First-principles data

Formula; Space group; Theory; Remark; Computed band gap [eV]; lab value
SnO (tin(II) oxide); Pca2_1; HSE; -; 2.26; SnO (P4/nmm): band gap 0.7 eV (indirect, optical absorption)
La2NiMnO6 (lanthanum nickel manganese oxide); P2_1/c; HSE; -; 2.69; optical gap 1.42 eV (assuming direct allowed transitions, at an unstated temperature, from a Tauc plot of absorption, on a polycrystal)
rubidium potassium tin chloride RbKSnCl4; I4mm; HSE; -; 2.02; -
Ti2V4C3S3; C2/c; HSE; -; 0.41; -
CrFe2Rh5 intermetallic; Pbam; r²SCAN; -; 0.00; -
As2 Ce2 O2 Pd1 Ti1; P-4m2; HSE; -; 0.63; -
Ag2O(SeO4); Pnnm; HSE; -; 1.29; -
H1 O5 P1 V1; P-1; HSE; -; 2.63; -
cerium gold germanide CeAuGe; P6_3mc; HSE; -; 0.00; -
SrAg6F8; R-3; HSE; -; 2.47; -
B1 La3 O9 Te1; P6_3; HSE; -; 5.50; -
Cl8 H2 Rb1 Ru1; P-1; HSE; -; 1.94; -
Cs3Na(CO3)2; P-3m1; r²SCAN; -; 4.03; -
Br2 Cl4 Cs1; I-42d; r2SCAN+rVV10; -; 0.00; -
Cl2 H1 Lu1; P6_3/mmc; HSE; -; 5.39; -
ZnSb2O(PO4)2; P212121; HSE; -; 5.09; -
Lu6 O17 Si4; P2/c; HSE; -; 6.25; -
cesium cerium neodymium sulfide Cs3CeNd2S6; C2/m; HSE; 4f levels left out; 2.76; -
As3 Br1 O6 Pb2; P2_1/m; r²SCAN; -; 3.70; -
ordered Cs0.5Li0.5GdS2; Cmcm; HSE; -; 2.81; -
As1 Cr1 O1 Si1; P4/nmm; HSE; -; 0.00; -
Mg2HfIn4 intermetallic; Cmmm; r²SCAN; -; 0.00; -
La3WN5; I4/mcm; HSE; -; 1.61; -
Co1 O8 Te3 Zn1; C2; HSE; -; 4.10; -
Ca5PaN5; C2/m; HSE; -; 0.82; -
BaGaSb3; Cc; HSE; -; 1.15; -
cobalt tin fluoride CoSnF6; R-3; GW (G0W0 from r2SCAN); -; 5.52; -
Hf2S3; C2/m; HSE; -; 0.00; -
Cu4 O10 Se3; P-1; HSE; -; 3.23; -
Er1 Na3 O8 P2; C2/m; HSE; 4f levels left out; 6.67; -
B2 Ge1 O5; P1; HSE; -; 6.79; -
yttrium plutonium bromide YPu2Br6; C2/m; HSE; -; 0.00; -